Simulation summary

Formula  Symmetry  System  Functional  Remark  Result  measured
orthorhombic PdKRbTe$_{2}$  Imm2  -  r2SCAN+rVV10  without LO-TO splitting  highest phonon wavenumber at q = 0 (without LO–TO splitting) 197 cm^-1  -
cubic Pt$_{2}$MgLi  Fm$\bar{3}$m  -  r2SCAN  -  heat of formation -0.73 eV atom⁻¹  -
ABW-type AlRbSiO$_{4}$  -  -  r2SCAN  -  high-frequency dielectric constant 2.39; wavenumber of the lowest optical phonon at the Γ point 29 cm^-1; max. Gamma-point phonon frequency (incl. LO/TO splitting) 1170 cm^-1; mean wavenumber of the polar vibrational modes 79 cm^-1  -
rhombohedral GaGeSiP  R3m  -  r2SCAN  -  total (electronic + ionic) dielectric constant 12.5  -
orthorhombic Bi$_{2}$GaLiK$_{2}$  Ibam  -  r2SCAN+rVV10  -  percentage of the positive CTE contribution offset by negative-Grüneisen modes at 300 K (r2SCAN) 0.0 %; adiabatic temperature change with pressure dT_ad/dP (300 K, r2SCAN with dispersion) 18.2 K/GPa  -
Sr2SiP4  I-42d  -  r2SCAN+rVV10  -  hole effective mass in the heaviest direction 2.60 m_0; separation ΔE between the top valence band and the next lower band at the hole band edge 0.61 eV; smallest splitting between the lowest and next conduction bands near the conduction band minimum 0.25 eV; closest approach in energy of the top valence band to the next lower band around the VBM 0.46 eV; conduction-band complexity factor 4.2  -
PdAsS  P213  wavelength: 633, thickness: 10  PBEsol, for the best-conducting or the mean polarisation  -  energy ħω_pl of the lowest plasma resonance (highest-conductivity or mean polarisation) 20.27 eV  -
tetragonal ZrMgS$_{2}$  P4/mmm  wavelength: 633, thickness: 10  PBEsol  -  smallest eigenvalue of the plasma frequency tensor 5.46 eV; ratio of the second-largest to the largest principal plasma energy 1; transparency bandwidth above the lowest plasmon energy 0.00 eV; reflectivity R(λ = 633 nm) 59 %; plasmonic quality factor −ε$_{1}$/ε$_{2}$ at 633 nm 0.92; lightness index L* 74  -
BaZrP2  R-3m  -  r2SCAN  -  net magnetic moment μ 0.00 μ_B/atom  -
hexagonal AuCaP  P6$_{3}$/mmc  -  r2SCAN+rVV10  -  cell volume per atom 20.5 A^3/atom  volume = 20.47 Å³/atom (diffraction)
LiNbRhAl  F-43m  -  HSE06, on the structure from r2SCAN, of the electrons alone, at long wavelengths  -  refractive index n (HSE06) 4.759; HSE06 birefringence 0.000  -
C15 Ir$_{2}$Sc  Fd$\bar{3}$m  -  r2SCAN  -  calculated density 14.27 g cm⁻³; energy relative to competing phases 37 meV/atom; DOS at the Fermi level 0.59 per eV per atom  -